Measurements on SnO (P4/nmm) find a volume of 18.13 Å³/atom (296 K, diffraction). According to DFT-r2SCAN, SnO (space group P63mc) has a cell volume per atom of 22 Å³ per atom.

At the DFT-HSE06 level, CsTaW2N6 (space group I41/a) shows a calculated Eg of 3.0 eV.

At the DFT-r2SCAN level, the (110) face of B5P5H20F4 (space group P1) shows an E_surf of 0.0 J/m2.

According to DFT-r2SCAN, TaNiB2 (space group Pnma) has a ΔEf of -0.7 eV atom⁻¹.

At the DFT-r2SCAN level, Y4Ga2N (space group I4/mmm) shows a phonon-limited resistivity at 300 K along the most conductive direction (r2SCAN, with any spin-orbit correction) of 67.89 μΩ-cm.

At the strained cells' stresses (r2SCAN+rVV10) level, In2KCsSb8 (space group C2) shows a longitudinal elastic modulus (AMSET input) of 31 GPa.

At the DFT-r2SCAN level, NbIr2B2 (space group Cc) (elements: Ir and Nb) shows an energy cost of the most favourable interchange of one iridium atom and one niobium atom of 2.13 eV.

At the optB86b-vdW level, GaIn2Te4 (space group R-3m) shows a magnetic moment of 0.0 μ_B/atom.

Experiment gives B2O3 (amorphous) a linear thermal expansion coefficient of 15 10⁻⁶/K (mean coefficient). At the DFT-r2SCAN level, β-B2O3 (space group Cmc21) shows a mean linear thermal expansion coefficient at 300 K within the full quasi-harmonic approximation (r2SCAN) of 3.7 ppm/°C and a fraction of the positive contribution to thermal expansion canceled by modes with negative Grüneisen parameters at 300 K (r2SCAN) of 0.00 %.

According to DFT-r2SCAN, ordered Hf0.75Ti0.25 (space group P-6m2) has a shear modulus of 58 GPa and an E-modulus of 149 GPa.

According to DFT-r2SCAN, BaO3 (space group Aea2) (remark: without LO-TO splitting) has a highest phonon wavenumber at q = 0 (without LO–TO splitting) of 916 cm⁻¹.

At the DFT-r2SCAN level, Mg6B2N (space group P-3m1) (spin-orbit: if heavy) shows a logarithmic average phonon frequency ω_log in r2SCAN, including any spin-orbit correction of 29.3 meV and a product λ⟨ω²⟩ of EPC constant and mean square phonon frequency in r2SCAN, with any SOC correction of 454 meV².

At the DFT-r2SCAN level, the (203) face of Re2MgSr2NaO9 (space group P4/mmm) shows an E_surf of 1.0 J/m2.

According to DFT-r2SCAN, TiZr15Zn16N32 (space group Pm) (remark: without LO-TO splitting) has a highest phonon wavenumber at q = 0 (without LO–TO splitting) of 750 cm⁻¹.

According to r2SCAN+rVV10, InPbBa2O6 (space group Fm-3m) (remark: the magnetic order is undecided) has a magnetic moment of 0.1 μ_B/atom.

According to r2SCAN+rVV10, ordered Hg0.75Zn0.25S (space group P3121) has a magnetic moment of 0.0 μ_B/atom.

At the r2SCAN+rVV10 level, ordered GeSe0.8S0.2 (space group C2/m) shows a density ρ of 5.52 g/cm^3, an energy relative to competing phases of 92 meV atom⁻¹, a cohesive energy per atom of 3.58 eV atom⁻¹ and a density of states at the Fermi level of 0.00 per eV per atom.

According to r2SCAN+rVV10, PdLi2H6 (space group Fm-3m) has a magnetic moment of 0.0 μ_B/atom.

Experiment gives AlCuO2 (delafossite, R-3m) a thermal conductivity of 3.5 W/(m K) (298 K, bulk material). According to DFT-r2SCAN, 2H-AlCuO2 (space group P63/mmc) (temperature: 300) has a lattice contribution to the thermal conductivity at 300 K, maximized over direction (Boltzmann equation, r2SCAN functional) of 78.23 W m⁻¹ K⁻¹, a Tr(κL)/3 of the isotopically pure material at 300 K (BTE, r2SCAN functional) of 64.07 W m⁻¹ K⁻¹, a four-phonon contribution to the total scattering rate of heat-carrying phonons at 300 K (BTE, r2SCAN) of 8.0 %, a phonon mean free path at 50% cumulative lattice thermal conductivity at 300 K (BTE, r2SCAN) of 73.5 nm, an a-axis lattice thermal conductivity at 300 K (r2SCAN, phonon BTE) of 55.49 W m⁻¹ K⁻¹ and a lattice thermal conductivity along the b axis at 300 K (BTE, r2SCAN) of 55.49 W m⁻¹ K⁻¹.

According to DFT-r2SCAN, Mg4Cs9P4 (space group Cmmm) has a cell volume per atom of 63 Å³ per atom.

According to r2SCAN+rVV10, OF (space group C2/c) has a cell volume per atom of 13 Å³ per atom.

At the DFT-r2SCAN level, Ga7Y2La5O21 (space group R3) shows a cell volume per atom of 12 Å³ per atom.

According to r2SCAN+U, FeMnO2 (space group P-4m2) has a shear modulus of 26 GPa and an E-modulus of 74 GPa.

At the r2SCAN+rVV10 level, Ge13Te10S3 (space group R3) shows a calculated Eg of 0.6 eV.